Q: What does HSE give for YSnGeSi6O [R-3m]?
A: The calculated bandgap is 0.00 eV.

Q: What does r²SCAN give for YAgGa6 [P4/mmm]?
A: The E<sub>f</sub> is -0.25 eV atom⁻¹.

Task: estimate the r²SCAN, with independent particles result for cubic NiP<sub>2</sub>.
Answer: 193 nm k value of the film 2.08, 193 nm refractive index (RI) of the film 1.29 and thickness needed to block 193 nm light to OD 3 53 nm

Q: What does HSE give for PbSnS<sub>2</sub> [P2<sub>1</sub>/c, #14]?
A: The calculated bandgap is 1.52 eV.
When PbSnS2 (Pnma) is measured, the optical gap is 1.05 eV.

Q: What does r²SCAN give for the (111) surface plane of LiPtAl<sub>2</sub> [Fm-3m, #225]?
A: The surface energy γ is 1.27 J/m^2.

Task: estimate the r²SCAN+rVV10 result for the (001) surface of LaOsGe3 [I4mm].
Answer: surface energy γ 1.45 J/m^2

Task: estimate the r²SCAN result for Zn<sub>4</sub>Si<sub>10</sub>O<sub>23</sub>F<sub>2</sub> [C2, #5].
Answer: bulk modulus 41 GPa

Task: estimate the r²SCAN result for Be2PN3 [Cc].
Answer: net spin moment 0.00 μB/atom

Q: What does HSE give for CuSbTe<sub>2</sub> [Pnma, #62]?
A: The calculated bandgap is 0.77 eV.

Task: estimate the HSE06, on the structure from r²SCAN, of the electrons alone, at long wavelengths result for GdMnFeO<sub>5</sub> [Pbam, #55].
Answer: HSE06-calculated refractive-index anisotropy Δn 0.236 and n<sub>HSE06</sub> 2.310

Task: estimate the evGW0 result for Cs<sub>2</sub>MgP<sub>2</sub>O<sub>6</sub> [R-3m, #166].
Answer: calculated bandgap 8.14 eV

Q: What does r²SCAN give for LiCuIn2Te4 [I-4]?
A: The E<sub>f</sub> is -0.57 eV atom⁻¹.

Q: What does HSE give for Mg<sub>2</sub>TaN<sub>3</sub> [Cmc2<sub>1</sub>, #36]?
A: The calculated direct gap E<sub>g</sub>^dir is 4.33 eV and the calculated band gap in the presence of spin-orbit coupling is 4.14 eV.

Task: estimate the Boltzmann equation in the hybrid HSE06 result for Bi<sub>2</sub>Ti<sub>2</sub>O<sub>7</sub> [Ima2, #46].
Answer: mode-averaged phonon linewidth normalized by frequency at 300 K with the HSE06 hybrid functional 11.3 %

Task: estimate the r²SCAN result for Ba2ZnF6 [I4/mmm].
Answer: modulus of rigidity 31 GPa and E 80 GPa

Task: estimate the r²SCAN, quasi-harmonic to first order result for CaIrSi3 [I4mm].
Answer: average linear CTE at 300 K (r2SCAN) 10.2 10⁻⁶/K, average linear thermal expansion coefficient from 300 to 1000 K calculated with r2SCAN 11.1 10⁻⁶/K, r2SCAN Grüneisen parameter γ at 300 K 1.62 and α<sub>V</sub> B<sub>T</sub> (300 K, r²SCAN) 3.51 MPa/K

Task: estimate the r²SCAN result for LiAlTe<sub>2</sub> [I-42d, #122].
Answer: net spin moment 0.00 μB/atom

Task: estimate the r²SCAN result for M-YTaO4 [C2/c].
Answer: volume per atom 12.3 Å3/atom
Experiment gives YTaO4 (P2/c) a volume of 12.22 Å³/atom (diffraction).

Q: What does r²SCAN give for AuCl [P4<sub>2</sub>/ncm, #138]?
A: The E<sub>f</sub> is -0.31 eV atom⁻¹.
When AuCl (I41/amd) is measured, the formation enthalpy is -35 kJ/mol (298 K).

Task: estimate the r²SCAN result for Be<sub>2</sub>Ga<sub>3</sub>BO<sub>8</sub> [R3, #146].
Answer: modulus of rigidity 70 GPa and E 184 GPa

Q: What does Boltzmann equation in r²SCAN+rVV10 give for SnGeTe<sub>2</sub> [P2/m, #10]?
A: The Wigner coherence term as a fraction of the total lattice thermal conductivity at 300 K (r2SCAN, Boltzmann transport) is 2.70 % and the ⟨Γ/ω⟩ (phonon BTE, r2SCAN, 300 K) is 1.58 %.

Task: estimate the r²SCAN result for NiGe [P-62m, #189].
Answer: E<sub>f</sub> -0.17 eV atom⁻¹

Task: estimate the r²SCAN+U result for NiCoMn<sub>2</sub>O<sub>6</sub> [R3, #146].
Answer: net spin moment 0.10 μB/atom

Task: estimate the Boltzmann equation in r²SCAN+U result for NiSnO<sub>3</sub> [R-3, #148].
Answer: κ<sub>C</sub>/(κ<sub>P</sub> + κ<sub>C</sub>) at T = 300 K (r2SCAN+U phonon BTE) 2.00 % and mean fractional linewidth ⟨Γ/ω⟩ at T = 300 K from the r2SCAN+U phonon Boltzmann equation 1.40 %

Q: What does r²SCAN give for MnFe<sub>2</sub>B<sub>4</sub> [Immm, #71]?
A: The spin polarization P of the electric current (P < 0 for minority spin) is 0.00 %, the lowest Drude plasma frequency in any crystal direction is 2.01 eV, the free-carrier plasma frequency along the direction where it is highest is 3.26 eV, the resistivity–mean free path product is 21.9 10⁻¹⁶ Ω m², the ρ × λ (best axis) is 15.7 10⁻¹⁶ Ω m² and the resistivity–mean free path product along the least favorable axis is 34.1 10⁻¹⁶ Ω m².

Task: estimate the HSE result for Cs3RbPb2Si2 [I-4c2].
Answer: net spin moment 0.00 μB/atom

Q: What does G0W0 from r²SCAN give for Ag<sub>3</sub>Sn [Pm-3m, #221]?
A: The G0W0 quasiparticle lifetime of electrons 2 eV above the Fermi level is 14.9 fs, the inelastic mean free path of electrons at 2 eV from one-shot GW is 19.2 nm, the inelastic mean free path of electrons at 5 eV from one-shot GW is 4.1 nm, the G0W0 hole lifetime at 2 eV is 11.5 fs and the G0W0 hole inelastic mean free path at 2 eV is 8.0 nm.

Task: estimate the r²SCAN+rVV10 result for the (0001) surface plane of TaAu<sub>2</sub> [P6/mmm, #191].
Answer: E<sub>vac</sub> − E<sub>F</sub> 4.50 eV

Task: estimate the a photodiode's simulation (drift-diffusion, with HSE06's gap and carriers and r²SCAN's spectrum) result for In<sub>2</sub>Al<sub>3</sub>BiSb<sub>4</sub> [R3m, #160] (wavelength: 940, thickness: 800, diameter: 10, bias: 2.8, gap: HSE06, bands: hse06).
Answer: PD bandwidth 86.30 GHz, QE at 940 nm 81 %, bandwidth-efficiency product 69.69 GHz and saturation current density J<sub>sat</sub> 31205.8 A/cm²

Q: What does r²SCAN give for SrLaZnTl [Cmcm, #63]?
A: The theoretical density is 6.37 g/cc, the formation energy ΔE<sub>cp</sub> relative to the most competing phases is 45 meV per atom, the E<sub>coh</sub> is 2.72 eV atom⁻¹ and the density of states at the Fermi level is 0.72 per eV per atom.

Task: estimate the Boltzmann equation in r²SCAN result for NbSiO4 [I41/amd] (temperature: 300) (remark: without scattering by spins).
Answer: κ<sub>l</sub>,avg (300 K, phonon BTE, r2SCAN) 21.20 W/m-K, lattice thermal conductivity along the least conductive direction at 300 K (r2SCAN) 17.8 W/m-K and ratio of κ<sub>L</sub> in the most conductive direction to that in the least conductive at 300 K (Boltzmann transport, r²SCAN) 1.56

Q: What does r²SCAN give for TiTaO4 [P21/c]?
A: The modulus of rigidity is 104 GPa and the E is 270 GPa.